{"compound": "Cd6SeTe5", "space_group": "P3m1", "method": "PBE", "orientationally averaged effective hole mass (harmonic average) [m_0]": 0.166}
{"compound": "Pd3Pt3Si2", "space_group": "Pmmm", "method": "PBEsol", "ρ_calc [g/cm3]": 14.11, "average nearest-neighbour interatomic distance [Å]": 2.695, "unit cell dimension a [Å]": 3.836, "lattice parameter b [Å]": 3.883, "c-axis length [Å]": 7.588, "average Pt-site bond length (12 nearest neighbors) [Å]": 2.715}
{"compound": "YMg3Si2", "space_group": "P6/mmm", "system": "at 1.5 GPa", "method": "PBE", "average DOS within approximately ±0.2 eV of the Fermi level [states/eV per atom]": 0.465}
{"compound": "NiCuAl2", "space_group": "P2/m", "system": "+1% biaxial strain in the (001) plane", "method": "EAM (force field)", "remark": "doubtful: it relaxed to a cell whose proportions differ from the given one's by over 8%", "strain-induced change in total energy [meV atom⁻¹]": 1.442, "⟨σ∥⟩ (tension positive) [GPa]": 1.616}
{"compound": "ordered Cd0.5Zn0.5O", "space_group": "R3m", "system": "+1% biaxial strain in the (0001) plane, other dimensions held", "method": "PBEsol", "average nearest-neighbour interatomic distance [Å]": 2.025, "shortest bond length from Cd to its first coordination sphere [Å]": 2.163, "longest Cd bond length in the first coordination shell [Å]": 2.195}
{"compound": "AgNiAsCl", "space_group": "R3m", "system": "-0.8% biaxial strain in the (0001) plane", "method": "PET-OMat-S (machine-learned potential)", "volume [Å^3/atom]": 18}
{"compound": "LiPt6Cd", "space_group": "P4/mmm", "method": "PBE", "remark": "doubtful: it includes the strain energy of another functional's geometry", "E_f [eV/atom]": -0.3}
{"compound": "wolframite-type manganese tungstate", "system": "spins ferromagnetic", "experiment": "MnWO4 (P2/c): ordered moment = 4.6 μB (for Mn, at a low temperature, by neutron powder diffraction, on a polycrystal)", "method": "HSE06", "largest on-site spin moment [Bohr magnetons]": 4.511}